First-principles data

compound, space group, system, theory, remark, result, experiment
Al2LaO6Y, R32, +1% uniaxial strain parallel to [0001], DFT-PBE, -, volume per atom 10.9 Å³/atom, -
As3BiFe4Li4, P4mm, -2.4% uniaxial strain parallel to [001], MACE-MPA-0 (machine-learned potential), -, volume per atom 15.3 Å³/atom, -
zinc-blende boron antimonide, -, -, DFT-PBE, -, calculated band gap 0.75 eV, -
hafnium silicate, Fmmm, -, DFT-PBE, doubtful, mh* (harmonic average over directions) 1.791 mₑ, -
HfSe2, -, "sheet, +1.6% uniaxial strain in its plane, at right angles to a shortest lattice vector", HSE06@PBE, -, calculated Eg^dir 2.239 eV, -
WO3, Cmcm, +4.5% shear strain between [001] and [100], DFT (LDA), -, calculated Eg^dir 1.505 eV, "unstrained WO3 (P21/c): smallest direct gap 3.5 eV (direct optical gap, photoelectrochemical)"
WC-type tungsten mononitride, -, "ε_biax = +2% in the (0001) plane, all other strains zero", SCAN, -, density of states N(E) averaged over approximately EF ± 0.2 eV 0.482 states/eV per atom; mean Fermi speed 7.383 10⁵ m/s, -
Fe6Ge3LuSi3, P-6m2, -, DFT-PBE, doubtful: it includes the strain energy of another functional's geometry, enthalpy of formation -0.39 eV per atom, -
wurtzite gallium nitride, P63mc, +1.5% biaxial strain parallel to (11-20), GFN1-xTB (tight binding), -, softest optical mode frequency at q = 0 (negative if unstable) 98.03 cm⁻¹, -
NbO6Ta2, P-3m1, +2.4% biaxial strain parallel to (0001), DFT-r2SCAN, -, volume per atom 10.3 Å³/atom, -
zinc-blende aluminum antimonide, -, at p = 4.5 GPa, PET-OMat-S (machine-learned potential), without LO-TO splitting, highest Γ-point phonon frequency 332 cm⁻¹, AlSb (F-43m) at ambient pressure: highest zone-centre phonon 319 cm⁻¹ (infrared reststrahlen reflectivity)
potassium hexabromoselenate, Fm-3m, +0.5% uniaxial strain parallel to [110], DFT (LDA), doubtful, mh* (harmonic average over directions) 0.880 mₑ, -